Ca2AuO3 in C2/m / PBEsol / mean atomic volume 13.6 A^3/atom
LaZrMn4 in #216, (1+1) SL / PET-OMat-S (machine-learned potential) / bulk modulus 90 GPa
SiSn in #216 / LC-ωPBE / calculated band-gap energy 5.11 eV
cubic CaGeO3 perovskite in Pm-3m / HISS / mean atomic volume 10.2 A^3/atom [experiment: CaGeO3 (Pnma): volume 10.32 Å³/atom (diffraction)]
Hf2Ta2InGa in #13, (2+2) SL / BEEF-vdW (remark: doubtful: it includes the strain energy of another functional's geometry) / formation enthalpy -0.04 eV/atom
TaNb3Co2Ni2 in #8, (2+2) SL / r2SCAN / average DOS within approximately ±0.4 eV of the Fermi level 0.834 states/eV per atom
Mg4PdPtCu6 in #166, (1+1) SL / LDA / average DOS within approximately ±0.4 eV of the Fermi level 0.318 states/eV per atom
MnFe in Cmcm / MACE-MPA-0 (machine-learned potential) / mean atomic volume 10.5 A^3/atom
TaAg in #67 / MACE-MPA-0 (machine-learned potential) / mean atomic volume 18.1 A^3/atom
MnCoSi in Pnma / PBEsol / unit cell dimension a 5.612 Å / lattice constant b 3.599 Å / c-axis lattice parameter 6.778 Å / calculated density 6.888 g cm⁻³ / mean distance to the closest neighbouring atom 2.308 Å / average distance d_avg from Co to the 4 nearest atoms 2.237 Å [experiment: a = 5.857, b = 3.688, c = 6.856 Å (diffraction, on the paper's own axes)]
Cs2NiRhS4 in #10, (1+1) SL / r2SCAN / formation enthalpy -0.76 eV/atom
ScZrN2 in #123 / PBEsol / formation enthalpy -2.08 eV/atom
IrRhGe2 in #14, (2+2) SL / r2SCAN / average DOS within approximately ±0.4 eV of the Fermi level 0.471 states/eV per atom
YAuO2 in P63/mmc / r2SCAN / formation enthalpy -2.50 eV/atom
ZrRu2Ge2 in I4/mmm / r2SCAN / mean atomic volume 16.6 A^3/atom
NbMo2Al in #123 / r2SCAN / calculated density 8.115 g cm⁻³ / mean distance to the closest neighbouring atom 2.753 Å / unit cell dimension a 4.339 Å / c-axis lattice parameter 3.389 Å / average distance d_avg from Mo to the 14 nearest atoms 2.934 Å